Calculated properties

crystal	symmetry	functional	V/N [Å^3/atom]	expt.
Al6As2PSb3	Cm	PET-OMat-S (machine-learned potential)	26.3	-
θ-TaN	P-6m2	SevenNet-l3i5 (machine-learned potential)	11.0	volume 10.78 Å³/atom (diffraction)
FePd	R-3m	DFT-PBE	13.9	-
CdHg2ZnS2Se2	Pmm2	PET-OMAD-S (machine-learned potential)	25.1	-
PtPdGeSi	Pmc2_1	DFT-PBE	16.0	-
Cr2ReMoO12	Pm	rev-vdW-DF2	11.9	-
GeP	C2/m	PBE+D3(BJ)	19.7	volume 20.75 Å³/atom (90 K, diffraction)
Ga4Al2SbPAs4	C2	DFT-PBEsol	23.2	-
orthorhombic ZnAs	-	MACE-MPA-0 (machine-learned potential)	20.4	volume 19.46 Å³/atom (100 K, diffraction)
ordered Nb0.8Ta0.2C	Amm2	PET-MAD-S 1.6 (machine-learned potential)	11.6	-
GaSb	-	PET-MAD-S 1.6 (machine-learned potential)	28.9	-
ordered GeZr0.5Ti0.5O4	C222	DFT-PBEsol	11.7	-
β-quartz SiO2	-	SevenNet-l3i5+D3(BJ) (machine-learned potential)	13.8	volume 13.23 Å³/atom (diffraction)
Zn3GaAlN4	Cc	PET-OMAD-S+D3(BJ) (machine-learned potential)	13.8	-
ordered Ga0.8Al0.2As	Imm2	DFT (r2SCAN)	22.8	-
ordered AgMg1.5Zn0.5	P6_3/mmc	DFT-PBEsol	18.6	-
ordered Al0.5In0.5As0.25Sb0.75	Cmm2	PBE+D3(BJ)	30.2	-
zinc-blende Si0.5Ge0.5	-	DFT (LDA)	20.6	-
ordered In0.5Al0.25Ga0.25Se0.5Te0.5	Pm	PET-OMat-S+D3(BJ) (machine-learned potential)	29.6	-
Ga6Al2AsP5Sb2	Pm	DFT-PBE	23.3	-
ordered Mg0.2Zn0.8S	I-4	DFT-PBEsol	19.9	-
cristobalite-type GeO2	P4_12_12	DFT-PBE	15.5	GeO2 (P42/mnm): volume 9.22 Å³/atom (diffraction)
Al3Ga3Sb2As4	P3m1	DFT-PBEsol	24.9	-
Mo3WSi8	Immm	PET-OMAD-S (machine-learned potential)	13.3	-